vdW-DF3-opt2 gives Hf5Ga4 in P63/mcm a V/N of 19 Å³/atom. DFT (PBEsol) predicts that lithium hexafluoroplatinate(IV) in Fm-3m has a V/N of 13 Å³/atom. Measurements on Li2PtF6 (P21/c) find a volume of 11.02 Å³/atom (diffraction). DFT (PBEsol) predicts that PtGe3SSe3 in Cm has a V/N of 22 Å³/atom. hybrid DFT (HSE06) gives MgY2 in I4/mmm a V/N of 30 Å³/atom. DFT (PBEsol) gives HfTaMn2 in P4/mmm a V/N of 14 Å³/atom. PET-OMAD-S+D3(BJ) (machine-learned potential) gives carbon tetrabromide in I-42m a V/N of 27 Å³/atom. Measurements on CBr4 (C2/c) find a volume of 31.88 Å³/atom (diffraction). SevenNet-l3i5 (machine-learned potential) gives TaNbCN in C2 a V/N of 11 Å³/atom. DFT (PBEsol) predicts that Sn3Si in Imm2 (at 0.5 GPa) has a V/N of 30 Å³/atom. hybrid DFT (HSE06) predicts that Cu2HgTiS4 in I-42m (+0.75% uniaxial strain along [100]) has a V/N of 20 Å³/atom. rev-vdW-DF2 predicts that SbGaSe2Te in R3m has a V/N of 26 Å³/atom. PET-OMAD-S+D3(BJ) (machine-learned potential) gives AgAlGeS4 in I-4 (+1% uniaxial strain along [001]) a V/N of 21 Å³/atom. vdW-DF3-opt2 gives Mo4AlGeC2 in P-6m2 (+2.4% biaxial strain in the (10-10) plane) a V/N of 14 Å³/atom.